With MACE-MPA-0 (machine-learned potential), we obtain for LaInSc2O6 in R3 a bulk elastic modulus of 123 GPa. With PBEsol, we obtain for an atomically thin sheet of VHfS4 (uniaxial strain εyy = +1.6%, y in-plane and ⊥ shortest lattice vector) a net magnetic moment μ of 0.2 Bohr magnetons per atom. Calculations on LaRu3Si2 in P6/mmm (-1% biaxial strain in the (10-10) plane) with r²SCAN yield a computed Eg of 0.0 eV. When unstrained LaRu3Si2 (phase not stated) is measured, the band gap is 0 eV (a metal, no gap). With PBEsol, we obtain for FeNi in Fmmm, no. 69 (ε_[100] = +1%, uniaxial) a net magnetic moment μ of 1.6 Bohr magnetons per atom. When unstrained Fe0.5Ni0.5 (alloy, Fm-3m) is measured, the saturation moment per atom is 1.65 μB (magnetisation).